MACE-MPA-0 (machine-learned potential) predicts that Cd6S2Se3Te in Cm (+0.8% biaxial strain in the (001) plane) has a cell volume per atom of 30 A^3/atom.
rev-vdW-DF2 predicts that IF5 in Cmc21, no. 36 (remark: doubtful) has an electron effective mass of 1.32 m_e.
HSE12 gives ZrTi5VN7 in R3m, no. 160 a computed energy band gap of 0.0 eV.
r²SCAN predicts that Al6Cu in C2/m, no. 12 (at 10 GPa) has a cell parameter a of 4.707 Å, a b lattice parameter of 2.719 Å, a c of 15.33 Å, a volumetric mass density of 3.836 g/cm³, an average nearest-neighbour interatomic distance of 2.638 Å and a distance from aluminum to the closest atom in its first coordination shell of 2.532 Å.
r²SCAN gives Ag3Ni5 in Fmmm, no. 69 (uniaxial strain ∥ [100]: -3.6%) a cell volume per atom of 13 A^3/atom.
r²SCAN predicts that Hf2ZrBa3O9 in P4/mmm, no. 123 (at 3 GPa) has a cell volume per atom of 14 A^3/atom.
HSE06+BSE gives BiOF in R-3m, no. 166 an exciton binding energy (lowest direct state) of 0.400 eV and a refractive index at 589 nm including excitonic effects of 2.365. Experiment gives BiOF (zavaritskite, P4/nmm) a refractive index of 2.213 (at 589 nm).
GGA-PBEsol gives PdLi2S2 in Cmc21, no. 36 a K_0 of 47 GPa.
HISS predicts that V3Co in Pm-3n (-1% biaxial strain in the (110) plane) has a cell volume per atom of 12 A^3/atom.
GGA-PBEsol predicts that PdCo4Ni in P3m1, no. 156 has a mean density of states in a window of roughly ±0.2 eV centred on E_F of 0.884 states/eV per atom, a spin polarisation near the Fermi level of -62.02 %, a highest spin magnetic moment among all atomic sites of 1.719 μ_B and an orbital magnetic moment of the most magnetic element of 0.078 μ_B.
WC predicts that alpha-MoB2 in P6/mmm, no. 191 has a mean density of states in a window of roughly ±0.2 eV centred on E_F of 0.486 states/eV per atom and an average Fermi velocity of 6.463 10⁵ m/s.
GLLB-SC gives K4InBrCl4 in Cm (+1.2% biaxial strain in the (001) plane) a computed energy band gap of 5.3 eV.
GGA-PBEsol predicts that NiIr2Ru5 in R-3m, no. 166 (in the Ru5Co2Ni lattice) has a mean density of states in a window of roughly ±0.2 eV centred on E_F of 1.294 states/eV per atom.
GGA-PBEsol predicts that Li3SbS3 in R-3, no. 148 ((0001)-plane biaxial strain: +1%) has an orientationally averaged effective hole mass (harmonic average) of 1.052 m_e, a ΔE vs. the undeformed cell of 0.626 meV per atom and a mean in-plane stress (negative in compression) of 0.606 GPa.
r²SCAN gives Sn2Si4C5Ge in Pmm2, no. 25 (at 5 GPa) a maximum first-shell Ge–neighbour separation r_max of 2.426 Å and a dilatation ΔV/V of -3.140 %.
MACE-MPA-0 (machine-learned potential) gives Ni3Pd2PtFe4 in P4mm, no. 99 a stiffness matrix element C44 of 101.9 GPa, a VRH Poisson's ratio of 0.328, a polycrystalline longitudinal sound velocity of 5.151 km/s, a transverse acoustic velocity v_T in polycrystalline form of 2.606 km/s and a Debye temperature Θ_D from the average sound velocity of 370.3 K.
HSE gives CrK2Se2 in Ibam, no. 72 (remark: not the ground state; doubtful: it relaxed to a cell whose proportions differ from the given one's by over 8%) a computed energy band gap of 1.1 eV.
B3LYP predicts that ZnNa2GeTe4 in I-4, no. 82 has a computed energy band gap of 2.3 eV.
vdW-DF3-opt2 gives Ru4MoNb5 in P4/mmm, no. 123 a formation energy per atom of -0.2 eV per atom.
HSE gives MoTiW2S8 in P3m1, no. 156 ((0001)-plane biaxial strain: +1.6%) a computed energy band gap of 0.0 eV.
TASK gives PdKCsSe2 in Imm2, no. 44 an orientationally averaged effective hole mass (harmonic average) of 1.293 m_e.
GGA-PBEsol predicts that TaYO4 in Cmc21, no. 36 has a cell volume per atom of 13 A^3/atom. Experimentally, TaYO4 (P2/c) has a volume of 12.22 Å³/atom (diffraction).
r²SCAN predicts that PbSi7C3Ge5 in R3m has a volumetric mass density of 4.606 g/cm³, an average nearest-neighbour interatomic distance of 2.143 Å, a cell parameter a of 3.704 Å, a c of 73.09 Å and a mean bond length between the Pb site and its 3 nearest neighbours of 2.297 Å.
GGA-PBEsol predicts that V3Hf2N5 in P-6m2, no. 187 has a computed energy band gap of 0.0 eV.